Computed values

crystal & symmetry & case & functional & remark & result & observed \\
\hline
Ba$_3$MoO$_6$ & R$\bar{3}$ & - & r2SCAN+rVV10 & - & electrons' distance to the next band at their edge 0.25 eV; holes' least distance to the next band, among the states near their edge 0.00 eV; hole mass in the lightest direction 7.03 mₑ; hole mass in the heaviest direction 9.97 mₑ; distance from the holes' edge to the other spin's 0.00 eV; holes' distance to the next band at their edge 0.11 eV & - \\
YMg$_4$Pd & Pmma & F$_\text{i}$ & DFT-r2SCAN & - & binding energy of one added F atom 4.82 eV; volume that one added F atom takes up 6.1 Å³; change of the cell's net moment with one F atom added 0.00 μB & - \\
ScRh4In3 & I4/mmm & (001) surface & DFT-r2SCAN & - & surface energy 1.68 J/m2 & - \\
Ca$_4$Nb$_2$O$_9$ & P2$_1$/c & - & DFT-r2SCAN & - & volume 12.8 Å³/atom & - \\
(0001)-oriented PbSb$_2$Te$_4$ surface & R$\bar{3}$m & - & DFT-r2SCAN & - & ionization energy 5.29 eV & - \\
BaGdCuO$_2$(BO$_3$) & P4bm & - & DFT-r2SCAN & - & volume 12.4 Å³/atom & - \\
(3 1 0)-oriented Zr$_4$TaAl$_3$ surface & I4/mcm & - & DFT-r2SCAN & - & surface energy 1.98 J/m2 & - \\
Zr$_5$Sb$_4$ & P6$_3$/mcm & - & DFT-r2SCAN & metallic, and in good metals electrons carry most of the heat & Debye mean of the sound speeds 2.84 km/s; highest sound speed in any direction 5.06 km/s; lowest sound speed in any direction 2.29 km/s; acoustic impedance of a polycrystal 37.5 MRayl; least lattice thermal conductivity at 300 K by Cahill's model 0.65 W/(m K) & - \\
CaNb2O6 & P21/c & (012) surface & DFT-r2SCAN & - & surface energy 0.84 J/m2 & - \\
K$_2$Tc$_3$S$_6$ & C2/c & - & r2SCAN+rVV10 & - & energy of formation -1.00 eV/atom & - \\
BaPd$_2$BiSb & P2$_1$/m & - & r2SCAN+rVV10 & - & volume 25.0 Å³/atom & - \\
KCeS2 & R-3m & - & DFT-r2SCAN & the magnetic order is undecided & largest atomic moment 1.00 μB; magnetisation 0.10 T; lead of parallel spins over the best other order 0.0 meV per magnetic atom & ordered moment 0.32 μB (delafossite, rhombohedral, for Ce, 0.072 K, neutron powder diffraction) \\